{"compound": "S2 Sc1 Tl1", "space_group": "#194", "system": "ε_biax = +1% in the (0001) plane", "method": "LDA", "mean atomic volume [Å^3/atom]": 21.8}
{"compound": "tetragonal BaFe2As2", "space_group": "I4/mmm", "system": "+2% biaxial strain in the (001) plane", "measured": "unstrained BaFe2As2 (I4/mmm): volume = 20.43 Å³/atom (293 K, diffraction)", "method": "GGA-PBEsol", "mean atomic volume [Å^3/atom]": 19.1}
{"compound": "Li1 Mg1 P1", "space_group": "#129", "method": "GGA-PBEsol", "mean atomic volume [Å^3/atom]": 15.7}
{"compound": "ZnSe (zinc selenide)", "space_group": "#181", "measured": "ZnSe (F-43m): volume = 22.55 Å³/atom (diffraction)", "method": "Stillinger-Weber (force field)", "mean atomic volume [Å^3/atom]": 21.6}
{"compound": "Ga2 In2 S3 Se1", "space_group": "#156", "method": "PBE+D3(BJ)", "mean atomic volume [Å^3/atom]": 24.5}
{"compound": "B2 Mg1 O6 Sn1", "space_group": "#148", "measured": "volume = 9.55 Å³/atom (diffraction)", "method": "r²SCAN", "mean atomic volume [Å^3/atom]": 9.6}
{"compound": "Cd1 Mg4 S1 Se4", "space_group": "#44", "method": "GGA-PBEsol", "mean atomic volume [Å^3/atom]": 26.3}
{"compound": "SiO2 (silica)", "space_group": "#33", "system": "ε_biax = +1.5% in the (001) plane", "measured": "unstrained SiO2 (P3221): volume = 12.57 Å³/atom (diffraction)", "method": "vdW-DF2", "mean atomic volume [Å^3/atom]": 14.5}
{"compound": "Au2 Co1 Ni1 Sn4", "space_group": "#10", "system": "ε_biax = +2% in the (100) plane", "method": "r²SCAN", "mean atomic volume [Å^3/atom]": 19.9}
{"compound": "w-indium nitride", "system": "ε_biax = +1.2% in the (0001) plane", "measured": "unstrained InN (P63mc): volume = 15.39 Å³/atom (diffraction)", "method": "PET-OMat-S (machine-learned potential)", "mean atomic volume [Å^3/atom]": 16.3}
{"compound": "Al1 Ga1 In2 O6", "space_group": "#187", "system": "ε_biax = -1.5% in the (11-20) plane", "method": "GGA-PBE", "mean atomic volume [Å^3/atom]": 11.5}
{"compound": "CLYC (CLYC)", "system": "-1.6% [001] uniaxial strain", "measured": "unstrained Cs2LiYCl6 (Fm-3m): volume = 28.82 Å³/atom (diffraction)", "method": "GGA-PBE", "mean atomic volume [Å^3/atom]": 29.8}